Formula, Symmetry, Case, Theory, Remark, Result, expt.
silver sulfide (AgS), "C2/c, No. 15", -, PBEsol, -, formation enthalpy -0.01 eV per atom, -
SiCO4, C2221, -, PBE, -, volume per atom 10.6 Å3/atom, -
niobium molybdenum nitride (NbMoN2), "P-6m2, No. 187", -, PET-OMat-S (machine-learned potential), without LO-TO splitting, highest Γ-point phonon frequency 565 cm-1, -
carborundum, "I4/mmm, No. 139", "N_C, +2% (001) epitaxial strain, dopant fraction 1/16", r²SCAN, doubtful, DOS near EF (about ±0.4 eV) 0.055 states/eV per atom, -
indium orthoniobate, "P2/c, No. 13", -, HSE03, -, calculated minimum direct energy gap 4.529 eV, -
Si2CGe, "P3m1, No. 156", -, GFN1-xTB (tight binding), -, DOS near EF (about ±0.4 eV) 0.092 states/eV per atom, -
Ge3CSi16, "P1, No. 1", -, PBE, -, average distance between C and its 4 nearest neighbours 2.005 angstrom, -
molybdenum tungsten selenide (MoWSe4), "P-3m1, No. 164", "Sb_W, site fraction 1/6", PBE+D3(BJ), -, substitution energy E_sub 4.15 eV, -
copper diphosphide (0 0 1), "P2_1/c, No. 14", 13.9 Å slab, PBEsol, -, ionization energy 5.31 eV, -
Si2AsP, -, 2D form, PBE0@PBE, doubtful, ionization energy 6.34 eV, -
Pt-Ni-Al compound PtNiAl4, "I422, No. 97", "Ag_Ni, 25% Ag substitution", PBE, -, unit-cell edge length a 6.066 angstrom; c-axis length 5.128 angstrom; avg. dopant–NN distance (10 neighbors) 2.726 angstrom; volumetric strain based on volume per atom 2.926 %, -
K2MnTe2, C2/c, -, PBE, -, calculated maximum bandgap in the neighbourhood of the Fermi energy 0.856 eV; calculated occupied-unoccupied gap 0.856 eV, -
HfSnS2Se2, "P2/m, No. 10", "neutral V_S, +0.5% biaxial strain in the (100) plane, 24-atom supercell", LDA, -, DOS near EF (about ±0.4 eV) 0.176 states/eV per atom, -
zinc-blende cadmium(II) telluride (1 1 0), "F-43m, No. 216", 9.4 Å slab, RPBE+D3, doubtful: it includes the strain energy of another functional's geometry, γ_surf 0.34 J m⁻², -
Fe2P-type Pt2Ge, "P-62m, No. 189", -, PBE, -, volume per atom 15.8 Å3/atom, -
BiSbSeTe2, "C2/m, No. 12", "2D form, 2L", PBE+D3(BJ), -, electron affinity 4.47 eV, -
C15 TiCo2, "Fd-3m, No. 227", "Mo_Ti, site fraction 1/8", PBE, -, DOS near EF (about ±0.4 eV) 1.438 states/eV per atom; spin polarization around the Fermi energy -6.50 %; highest spin moment of any atom 0.225 μB, -
cadmium zinc oxide (CdZn3O4), "P3m1, No. 156", "N_O (site 1 of 4), 6.25% N substitution", PBE+U, "doubtful: the moment doesn't fit the electron count, so bands are partly filled on this k-mesh", calculated maximum bandgap in the neighbourhood of the Fermi energy 0.329 eV; calculated occupied-unoccupied gap 0.000 eV, "CdZn3O4 (alloy, P63mc): band gap = 2.46 eV (film, near-band-edge luminescence)"
tungsten molybdenum sulfide (W2MoS6), "Cm, No. 8", -, HSE06@PBE, -, calculated minimum direct energy gap 2.168 eV, -
fct CoPt, -, "neutral Pt_Co, supercell size: 32 atoms, chemical potential limit: Co-rich", PBEsol, -, defect formation energy 0.38 eV, -
silver(I) sulfide (0 1 0), "Cmcm, No. 63", 13.9 Å slab, r²SCAN, -, γ_surf 0.26 J m⁻², -
titanium orthosilicate, "I4_1md, No. 109", -, HSE06, -, calculated E_gap 3.34 eV, -
Ga3Al2As4Sb, R3m, -, PET-OMAD-S (machine-learned potential), -, formation enthalpy -0.30 eV per atom, -
Na-Bi compound NaBi, -, "thin film exposing the (110) face, ~12 Å slab cut parallel to {100} of the cubic parent structure, with Li occupying the outermost Na sites", PW91, -, E_vac − EF 3.82 eV, -
strontium calcium fluoride (SrCa2F6), "P-3m1, No. 164", "(10-10) facet, 13.6 Å slab", HSE06@PBE, -, calculated minimum direct energy gap 7.790 eV, -
Fe3Pt, -, "(111) film, about 11 Å thick, with Ru for the outermost Fe", PBE, -, net magnetic moment μ 1.07 μB/atom, -
rock-salt hafnium(III) nitride, "Fm-3m, No. 225", "Nb_Hf, site fraction 1/27", PET-OMat-S (machine-learned potential), -, substitution energy E_sub 1.35 eV, -
HfGeSi4N8, "Pm, No. 6", -, PBEsol, -, crystal density 4.810 g/cm³; avg. NN distance rNN 1.762 angstrom; unit-cell edge length a 7.852 angstrom; unit-cell edge length b 3.009 angstrom; c-axis length 7.871 angstrom; conventional unit cell angle β 118.0 deg, -
Sr2HfZrS2O4, "I4/m, No. 87", -, PBE, doubtful: it includes the strain energy of another functional's geometry, formation enthalpy -2.71 eV per atom, -
Ga5AlP3As3, "Pm, No. 6", "neutral V_P (site 1 of 3), 24-atom supercell, referenced to the pure elements", PBE, -, defect formation energy 3.33 eV, -
titanium palladium silicide (TiPdSi2), "P2_1/m, No. 11", -, PET-OMat-S (machine-learned potential), -, lowest Γ-point phonon frequency excluding acoustic modes (imaginary reported as negative) 81.98 cm-1, -
Ni-Al compound Ni3Al4, "C2/m, No. 12", "(0 0 1) facet, 4.5 Å slab", vdW-DF-cx, doubtful: it includes the strain energy of another functional's geometry, γ_surf 1.88 J m⁻², -